First-principles data

[DFT-r2SCAN] SnGe4Se5 [C2/m], -0.5% uniaxial strain along [100]: energy relative to the unstrained cell = 0.172 meV/atom, uniaxial stress, positive in tension = -0.382 GPa
[r2SCAN+D3(BJ)] C4H6N4O3S2 [P-1], at 1 GPa: electron effective mass = 2.75 electron masses
[r2SCAN+D3(BJ)] C10H5ClS3 [P-1]: density = 1.701 g/cm³, mean distance to the nearest neighbour = 1.292 Å, lattice constant a = 3.915 Å, lattice constant b = 7.007 Å, lattice constant c = 18.39 Å, mean distance from the S site to its first shell of neighbours = 1.677 Å
[DFT (LDA)] CoGa2 [P4/mmm]: volume = 14.0 Å³ per atom
[PET-OMat-S (machine-learned potential)] HfZr3Pt4Pd8 [I4/mmm] (remark: without LO-TO splitting): highest zone-center phonon = 196 cm⁻¹
[rSCAN] TiSi2O6 [C2], +2.4% strain applied along the [010] axis: computed smallest direct gap = 4.975 eV
[PET-OMAD-S (machine-learned potential)] LaAuSbBi [Pmm2] (remark: without LO-TO splitting): highest zone-center phonon = 138 cm⁻¹
[optPBE-vdW] CoFeBi2O8 [Cmmm]: density of states within about 0.4 eV of the Fermi level = 0.403 states/eV per atom, spin polarisation near the Fermi level = -45.07 %
[AM05] tetragonal CaTiO3 [I4/mcm], +1.5% uniaxial strain along [110] (remark: doubtful): electron effective mass = 0.74 electron masses
[DD-r2SCANH] CH7N7O4 [Pc]: computed smallest direct gap = 6.038 eV
[HSE12] InGaAsSb [P4/mmm]: density of states within about 0.2 eV of the Fermi level = 0.410 states/eV per atom, mean Fermi velocity = 10.48 10⁵ m/s
[rSCAN] Cd3In [Pm-3m], +2.4% biaxial strain in the (001) plane: density of states within about 0.2 eV of the Fermi level = 0.347 states/eV per atom, mean Fermi velocity = 14.02 10⁵ m/s, mean in-plane stress, positive in tension = 1.924 GPa
[PET-OMat-S (machine-learned potential)] TiTcPtAl [F-43m]: volume = 14.6 Å³ per atom
[DFT-PBEsol] La2AuHgSi2 [P-6m2]: volume = 23.4 Å³ per atom
[DFT-HSE06] MgGeN2 [R-3m]: formation energy = -0.37 eV per atom
[PET-OMAD-S (machine-learned potential)] Ag5Cu3 [Amm2], -1.6% strain applied along the [010] axis: volume = 14.7 Å³ per atom
[DFT-r2SCAN] Sc4RhCo2Hg [R-3m], -2.4% biaxial strain parallel to (0001) (remark: doubtful): volume = 17.1 Å³ per atom
[DFT-HSE06] LiGaGeO4 [I-4] (remark: doubtful: it includes the strain energy of another functional's geometry): formation energy = -1.96 eV per atom
[PBE0] InAl3SbAs3 [P3m1]: volume = 25.7 Å³ per atom
[TASK] YTaN2O [P4mm], at 5 GPa: computed band gap = 1.61 eV; vs measured: YTaN2O (alloy, Pnma) at ambient pressure: band gap 2.1 eV (diffuse reflectance)
[DFT-HSE06] FrCsNaSb [P-3m1]: formation energy = -0.43 eV per atom
[DFT-r2SCAN] barium thioaluminate [I422]: formation energy = -1.74 eV per atom
[DFT-r2SCAN] WAs [I41md], in the unit cell of TaAs: density of states within about 0.2 eV of the Fermi level = 0.643 states/eV per atom, mean Fermi velocity = 3.994 10⁵ m/s
[r2SCAN+D3(BJ)] CClN [I4mm], at 2 GPa: volume = 19.2 Å³ per atom; vs measured: CClN (Pmmn) at ambient pressure: volume 21.63 Å³/atom (diffraction)
[rSCAN] AlGeP [P3m1]: electron effective mass = 0.35 electron masses
[AM05] ZnSiO3 [Ibam], -2% uniaxial strain along [001]: mean electronic relative permittivity = 2.640, long-wavelength refractive index (mean over directions) = 1.625; vs measured: unstrained ZnSiO3 (amorphous): refractive index 1.65 (at 589 nm)
[r2SCAN0] H4MnAs3NS6 [R3], +0.75% biaxial strain parallel to (0001): magnetic moment = 0.33 μB per atom
[DFT-HSE06] Ho2CN2O2 [P-3m1]: magnetic moment = 1.14 μB per atom
[DFT-r2SCAN] cadmium aluminate [P21/m], +2% biaxial strain parallel to (001): lattice constant a = 5.675 Å, lattice constant b = 3.788 Å, lattice constant c = 6.903 Å, density = 5.192 g/cm³, mean distance to the nearest neighbour = 1.932 Å, shortest distance from Cd to its first shell of neighbours = 2.181 Å
[rev-vdW-DF2] Ta2MoSe4Te2 [P-6m2]: volume = 23.7 Å³ per atom
[DFT-PBEsol] CoV3Ge2 [P3m1]: magnetic moment = 0.05 μB per atom
[rev-vdW-DF2] C15H10O2 [P-1], at 1.5 GPa: computed band gap = 1.69 eV